According to r²SCAN+U, KMnPO₃F₃ (space group P2₁/c, #14) (300 K) has a median speed of heat-carrying phonons along the lowest-κ direction of 1.7 km s⁻¹ and a median relaxation time of heat-carrying phonons along the lowest-κ direction of 4.4 ps.

According to r²SCAN+rVV10, AgBiP₂S₆ (space group P1̄, #2) has a one-dimensional r.m.s. amplitude of vibration of silver atoms at 0 K of 0.057 angstrom, a one-dimensional r.m.s. amplitude of vibration of bismuth atoms at 0 K of 0.040 angstrom, a one-dimensional r.m.s. amplitude of vibration of phosphorus atoms at 0 K of 0.047 angstrom and a one-dimensional r.m.s. amplitude of vibration of sulfur atoms at 0 K of 0.055 angstrom.

At the r2SCAN level, HfB₂O₅ (space group P2₁/c, #14) (300 K) shows an intragrain lattice thermal conductivity along a for a grain size of 100 nm of 6.2 W/mK, an intragrain lattice thermal conductivity along b for a grain size of 100 nm of 6.1 W/mK and a κL along c in a single 100 nm grain of 6.0 W/mK.

According to r²SCAN+U+rVV10, TlMo2O2Cl7 (space group Pmmn) has a one-dimensional r.m.s. amplitude of vibration of thallium atoms at 298 K of 0.205 angstrom, a one-dimensional r.m.s. amplitude of vibration of molybdenum atoms at 298 K of 0.131 angstrom, a one-dimensional r.m.s. amplitude of vibration of oxygen atoms at 298 K of 0.172 angstrom and a one-dimensional r.m.s. amplitude of vibration of chlorine atoms at 298 K of 0.162 angstrom.

According to r2SCAN, Ca₇Mg₂N₆ (space group C2/m, #12) has a one-dimensional r.m.s. amplitude of vibration of calcium atoms at 0 K of 0.051 angstrom, a one-dimensional r.m.s. amplitude of vibration of magnesium atoms at 0 K of 0.052 angstrom and a one-dimensional r.m.s. amplitude of vibration of nitrogen atoms at 0 K of 0.062 angstrom.

At the r²SCAN+rVV10 level, tetragonal CsAuI3 perovskite (space group I4/mmm) shows a cV(298 K) of 0.173 J g⁻¹ K⁻¹.

According to PBEsol + SOC, TaSi₂ (tantalum disilicide) (space group I4/mmm, #139) has a plasma energy ħω_p along a of 6.0 eV and a plasma frequency ωp along c of 4.8 eV. Measurements on TaSi2 (P6222) find a plasma energy of 2.6 eV (Drude fit to optical constants) and a plasma energy of 2.6 eV (optical).

At the r²SCAN and r²SCAN+rVV10 level, PbSnTe2 (space group R3m) shows a largest linear electro-optic coefficient of 21.8 pm/V, a maximum n³r of 2282 pm/V and a highest n³r normalized by the relative permittivity in the field direction of 51.2 pm/V.

At the r2SCAN level, rhombohedral europium oxyfluoride shows a Eu phonon band center of 143 1/cm, an O phonon band center of 387 1/cm and a F phonon band center of 271 1/cm.

At the r2SCAN level, LuBiO₃ (space group R3c, #161) shows an electronic dielectric constant of 5.00, a vibrational part of the static dielectric constant of 22.1, a refractive index (RI) of 2.24, an optical anisotropy Δn of 0.034, a below-bandgap Fresnel reflectance of 0.146 and a high-frequency polarizability α∞ of 10.4 Å³ per formula unit.

According to r²SCAN+rVV10, BaYAgSeS₂ (space group Cmcm, #63) (remark: has imaginary modes) has a lowest phonon frequency ω_min (imaginary shown as negative) of -17 1/cm, an ω_max of 285 1/cm and a highest LO phonon frequency at Γ of 284 1/cm.

According to r2SCAN, KSb₄F₁₃ (space group I4̄, #82) has an elastic modulus c11 of 35.7 GPa, an elastic modulus c12 of 11.1 GPa, an elastic modulus c13 of 16.1 GPa, an elastic modulus c33 of 49.5 GPa, an elastic modulus c44 of 10.7 GPa and an elastic modulus c66 of 10.6 GPa.